First-principles data

According to r²SCAN with independent particles and HSE06's gap, at 589 nm, SrSbO₃ (P2₁/c) has a birefringence at 589 nm, if that lies below the direct gap of 0.026 and a refractive index at 589 nm, if that lies below the direct gap of 2.45. At the r²SCAN+rVV10 level, α-gallium germanium telluride shows a density of 5.39 g/cm³, an energy above competing phases of -1 meV/atom and a cohesive energy of 3.48 eV/atom. In experiments on it, the density is 5.46 g/cm³ (rhombohedral, calculated from lattice parameters, X-ray). At the r²SCAN level, K₂Pb₂Si₂O₇ (P3̄m1) (remark: without LO-TO splitting) shows a top optical phonon of 1005 cm-1. According to r²SCAN+D4, As2Te2Se (R-3m) has a calculated band gap of 0.63 eV. Experiment gives As2Te2Se (amorphous) an optical gap of 1.2 eV (absorption gap extrapolated to 0 K). According to GGA-PBEsol, La₂Ir₂I (P6̄m2) has a phonon-limited resistivity at 300 K of 130.6 μΩ cm. At the PBEsol, harmonic level, ZrAs (Fm-3m) (at: L) shows a lowest optical phonon at Γ (negative if imaginary) by PBEsol of 241 cm⁻¹, a highest phonon at Γ without the LO shift by PBEsol of 241 cm⁻¹, a lowest phonon among the waves that double the cell (negative if imaginary) by PBEsol of 68 cm⁻¹, a most imaginary phonon (negative, or 0 if there is none) by PBEsol of 0 cm⁻¹, a top of the phonon spectrum by PBEsol of 248 cm⁻¹ and a mean phonon frequency by PBEsol of 163 cm⁻¹. At the r²SCAN level, Mg₃In₂B₂ (P6̄m2) shows a volume of 16.8 Å³/atom. At the GGA-PBEsol level, Ca₄AuIn₃ (Im3̄m) shows an energy of formation of -0.54 eV/atom. At the r²SCAN+D4 level, IrTe6Br3 (R-3c) shows a density-of-states mass of the electrons of 1.12 mₑ, an electrons' least distance to the next band, among the states near their edge of 0.07 eV, an electron mass in the lightest direction of 0.25 mₑ, an electron mass in the heaviest direction of 0.81 mₑ, an electrons' distance to the next band at their edge of 0.45 eV and a density-of-states mass of the holes of 1.69 mₑ. At the the Bethe-Salpeter equation (on r²SCAN's bands) level, antimony(III) oxide fluoride (SbOF) (P2₁/m) shows a binding energy of the lowest singlet exciton by the Bethe-Salpeter equation of 0.605 eV and a height of the lowest singlet exciton above the lowest triplet of 586.2 meV. According to r²SCAN+rVV10, Cs₂AgGaF₆ (Fm3̄m) has a volume of 16.6 Å³/atom. According to HSE, half-Heusler ZrIrSb has a calculated band gap of 2.08 eV. Measurements on ZrIrSb (F-43m) find an optical gap of 1.9 eV (diffuse reflectance).